Simulation summary

PBE gives tetragonal AsGa2InSb2 in I-4m2, No. 119 a cell volume per atom of 30 Å^3/atom.
PBE gives trigonal C2Ge2Si3Sn in P3m1, No. 156 (remark: doubtful: it includes the strain energy of another functional's geometry) a formation energy per atom of 0.2 eV/atom.
PBE predicts that cubic Al2CCr3Ni in Fd-3m, No. 227 has a magnetic moment per atom of 0.5 μB per atom.
TPSS predicts that a two-dimensional (2D) nanosheet of OPb (+0.5% in-plane biaxial strain) has an E(ε) − E(0) of 0.228 meV per atom and an average in-plane stress σ_2D (+ tensile, − compressive) of 0.282 N/m.
rSCAN gives cubic TiZr in Pm-3m, No. 221 (at 5 GPa) an average DOS within approximately ±0.2 eV of the Fermi level of 1.909 states/eV per atom and a mean Fermi velocity ⟨v_F⟩ of 3.384 10⁵ m/s.
PBEsol predicts that W2GeSi3 in Imma (at 1.5 GPa) has an average DOS within approximately ±0.4 eV of the Fermi level of 0.170 states/eV per atom.
PBE predicts that rhombohedral F2HNa in R-3m, No. 166 has a lattice constant a of 3.535 Å, a lattice constant c of 13.87 Å, a density of 2.058 g cm⁻³ and a mean nearest-neighbour distance of 1.448 Å. In experiments on it, a = 3.474, c = 13.75 Å (diffraction) and the density is 2.14 g/cm³.
GFN1-xTB (tight binding) predicts that zinc-blende GeSi in F-43m, No. 216 (under biaxial strain of +1.6% in the (110) plane) has a cell volume per atom of 24 Å^3/atom.
r2SCAN predicts that orthorhombic As2B3GaN2 in Pmm2, No. 25 has a theoretical minimum direct band gap of 1.253 eV.
PBEsol gives monoclinic As4Mn4NaSc in C2/m, No. 12 (under biaxial strain of -1% in the (010) plane) a cell volume per atom of 15 Å^3/atom.
SevenNet-0 (machine-learned potential) gives HfNb2TiO8 in Pm (-2.4% uniaxial strain along [100]) a cell volume per atom of 12 Å^3/atom.
PBEsol gives orthorhombic BaMg2S3 in Cmcm, No. 63 a formation energy per atom of -1.5 eV/atom.
PBEsol gives quartz (O2Si) in P3221, No. 154 ([0001] axis strained uniaxially by +2.4%) a lowest optical phonon frequency at Γ (imaginary shown as negative) of 111.8 cm-1 and an orientationally averaged electronic relative permittivity ε_r,∞ of 2.452. When unstrained O2Si (α-quartz, P3121) is measured, the electronic permittivity is 2.4.
HSE06 gives tetragonal O6PbSr2Ti in I4/m, No. 87 a theoretical minimum direct band gap of 3.112 eV.
PBE gives rutile F2Mg (under biaxial strain of +3% in the (001) plane) a strain along the (001) plane normal of -1.621 %.
PBEsol gives rhombohedral Cu4P10Pb in R3m, No. 160 a cell volume per atom of 18 Å^3/atom.
optB88-vdW predicts that orthorhombic AlCo2Cu2 in Imm2, No. 44 has a magnetic moment per atom of 0.5 μB per atom.
PET-OMat-S (machine-learned potential) gives orthorhombic LaNi2Rh2Sm in Imm2, No. 44 a bulk elastic modulus of 117 GPa.
PBEsol gives rhombohedral AgCoO2 in R-3m, No. 166 (+3% shear deformation between [0001] and [11-20]) an E(ε) − E(0) of 0.693 meV per atom and a τ_shear of 0.693 GPa.
rev-vdW-DF2 predicts that trigonal HfSe6SnW in P3m1, No. 156 (in the unit cell of VSnHfSe6) has a theoretical bandgap energy of 0.0 eV.
mBJ gives monoclinic HfO6SnSr2 in C2/m, No. 12 (at 4 GPa) a theoretical bandgap energy of 5.8 eV.
LDA predicts that cubic HgY in Pm-3m, No. 221 has a cell volume per atom of 24 Å^3/atom. When it is measured, the volume is 24.92 Å³/atom (diffraction).
SevenNet-l3i5 (machine-learned potential) predicts that cubic C in Ia-3, No. 206 has a cell volume per atom of 6 Å^3/atom. In experiments on C (Fd-3m), the volume is 5.67 Å³/atom (diffraction).
HSE06 gives willemite-II N4Si3 a theoretical bandgap energy of 5.5 eV. When N4Si3 (amorphous) is measured, the band gap is 5.0 eV (approximate value).